First-principles data

Crystal; Symmetry; System; experiment; Method; Remark; Result
AsBeNa; No. 129; -; -; PBEsol; -; static dielectric constant ε0 13.6
YScAl2N4; R3m; -; -; PBEsol; -; E_form -1.50 eV/atom
BaCuMg; No. 187; -; -; PET-OMAD-S (machine-learned potential); without LO-TO splitting; highest-frequency Γ mode without LO–TO splitting 216 cm⁻¹
Rb2S4ScY; No. 164; -; -; WC; -; electron band mass 0.75 m_0
InOSn3; No. 221; (001) in-plane biaxial strain of +2%; -; SevenNet-l3i5 (machine-learned potential); -; mean atomic volume 23.6 A^3/atom
Ba3Cu2O5Sc2Te2; No. 139; -; -; r2SCAN; -; electron band mass 0.35 m_0
Ba3HfZr2O9; P-3m1; +1.12% shear strain between [0001] and [11-20]; -; PBEsol; without LO-TO splitting; highest-frequency Γ mode without LO–TO splitting 787 cm⁻¹
InGaN2; P-4m2; -; In0.5Ga0.5N (alloy, wurtzite, P63mc): band gap 1.75 eV (film, 295 K, optical absorption); PBEsol+D3(BJ); -; computed band gap 0.35 eV
AsGePSn; No. 160; -; -; PET-OMat-S (machine-learned potential); without LO-TO splitting; highest-frequency Γ mode without LO–TO splitting 296 cm⁻¹
AuLa2LiO2Te2; No. 115; -; -; PBEsol; -; "hole effective mass (harmonic mean over directions) 0.364 m_0; GH 32.19 GPa; VRH Young's modulus 83.30 GPa; c11 130.8 GPa; c12 49.01 GPa"
Co2AgAl3; P4/mmm; -; -; PBEsol; -; compression modulus 151 GPa
Nb2O5; C2/m; +2% uniaxial strain along [001]; unstrained Nb2O5 (amorphous): static permittivity 40; r2SCAN; -; static dielectric constant ε0 35.6
Cl6K2RbSc; No. 148; -; -; LDA; doubtful: it includes the strain energy of another functional's geometry; E_form -2.22 eV/atom
Ca2CsP2Rb; No. 99; -; -; MS0; -; E_form -0.89 eV/atom
As2Nb5P4Ta; No. 44; (001) in-plane biaxial strain of -3%; -; PET-OMAD-S (machine-learned potential); -; mean atomic volume 15.7 A^3/atom
Se6SnTiZr; No. 146; -; -; rVV10; -; E_form -0.84 eV/atom